Q: What does PBEsol give for MnNb₅ (Cmmm)?
A: The calculated band gap is 0.00 eV.

Q: What does PBEsol+SOC give for PdPtCoCu (Pmmm)?
A: The calculated band gap is 0.00 eV.

Q: What does PBEsol give for ZnNi₂Mo (P4/mmm)?
A: The calculated band gap is 0.00 eV.

Task: estimate the HSE06 result for HgZnSeTe (P3m1).
Answer: calculated band gap 0.18 eV

Q: What does PBEsol give for MgAgCaSr (P1̄)?
A: The calculated band gap is 0.00 eV.

Task: estimate the PBEsol result for Cd2BiPO6 (Cmc21).
Answer: calculated band gap 2.55 eV

Q: What does RS-DDH+SOC give for AuNa₂K₃O₂Te (P4̄m2) (ε_biax = -1% in the (001) plane)?
A: The calculated band gap is 3.45 eV.

Task: estimate the r²SCAN result for ZrHfFr₈Te₈ (Amm2).
Answer: calculated band gap 2.47 eV

Task: estimate the HSE06 result for B₅N₃As₂ (Cm).
Answer: calculated band gap 0.74 eV

Q: What does MGGAC give for IrTiSi (Pnma) (uniaxially strained by -0.5% along [001])?
A: The calculated band gap is 0.00 eV.

Task: estimate the HSE06+D3(BJ) result for GaTlSeTe (P6̄m2) (ε_biax = -3% in the (0001) plane).
Answer: calculated band gap 0.00 eV

Q: What does PBEsol give for Sn₃Ag₃Y₃SrBa₂ (Imm2) (ε_biax = +1% in the (100) plane)?
A: The calculated band gap is 0.00 eV.

Task: estimate the r²SCAN result for SnLa (Cmcm) ([100]–[010] shear strain: +3%).
Answer: calculated band gap 0.00 eV

Task: estimate the PBEsol result for Nb3PdO8 (Cm) (on the lattice of Nb3NiO8).
Answer: calculated band gap 0.00 eV

Q: What does r²SCAN give for CaGa4O7 (C2/c) (+2.4% uniaxial strain along [100], other dimensions held)?
A: The calculated band gap is 3.16 eV.

Task: estimate the HSE06 result for ZnHg₂Te₃ (P3̄m1).
Answer: calculated band gap 0.00 eV

Task: estimate the HSE06+D3 result for C7H7FN2S (P-1) (at 2 GPa).
Answer: calculated band gap 4.21 eV

Q: What does HSE12 give for Zn3In2Se6 (R3) (+2.25% uniaxial strain along [11-20])?
A: The calculated band gap is 2.18 eV.

Task: estimate the evGW@r2SCAN result for CaPb2Hf3O9 (Cmmm).
Answer: calculated band gap 3.85 eV

Task: estimate the HSE06 result for AuGe₄GaSb₄ (P2) (under 3 GPa pressure).
Answer: calculated band gap 0.00 eV

Q: What does HSE06 give for NbAlSr₂O₆ (P4/mmm) (P4/mmm site ordering, fraction of unlike pairs = 33%)?
A: The calculated band gap is 1.88 eV.

Task: estimate the B3LYP result for Hg₆S₅Te (R3).
Answer: calculated band gap 0.47 eV

As measured, Bi2Te3 (R-3m) has a band gap of 0.13 eV (rhombohedral tetradymite, earlier experiments).
Q: What does MS-B86bl give for Bi₂Te₃ (R3̄m)?
A: The calculated band gap is 0.00 eV.

Measurements on Hf3Ge2 (P4/mbm) at ambient pressure find a band gap of 0 eV (metallic, no gap).
Task: estimate the HSE03 result for Hf3Ge2 (P4/mbm) (at 7.5 GPa).
Answer: calculated band gap 0.00 eV

Q: What does LDA give for Sc₂MgGeN₄ (I4̄2m)?
A: The calculated band gap is 2.68 eV.

Task: estimate the SCAN+rVV10 result for PtTiO₄ (P2/m).
Answer: calculated band gap 0.28 eV

Task: estimate the WC result for Sc5AgAu4 (P4/mmm).
Answer: calculated band gap 0.00 eV

Task: estimate the HSE06 result for HfCo₂Si₂ (I4/mmm) (uniaxially strained by +3% along [110]).
Answer: calculated band gap 0.00 eV

Task: estimate the HSE06+D3(BJ) result for C4H5BrN2O (P-1) (at 1 GPa).
Answer: calculated band gap 4.95 eV

Q: What does r2SCAN+SOC give for Co₄WTi₅ (P4/mmm) (under 4 GPa pressure)?
A: The calculated band gap is 0.00 eV.

Q: What does HSE06 give for Cu₂MgSiTe₃S (Pc)?
A: The calculated band gap is 1.73 eV.

Q: What does GW (G₀W₀@PBE) give for TeBr (P-1) (on the lattice of TeI)?
A: The calculated band gap is 1.71 eV.